Calculated properties

Within HSEsol, Cs2GeI2Br4 (P4/mmm, no. 123) is found to have a net magnetization of 0.00 μ_B/atom.
Within DFT (r2SCAN), LiPd2Sn (Fm-3m) is found to have an average volume per atom of 15.6 A^3/atom. Experiment gives it a volume of 15.36 Å³/atom (diffraction).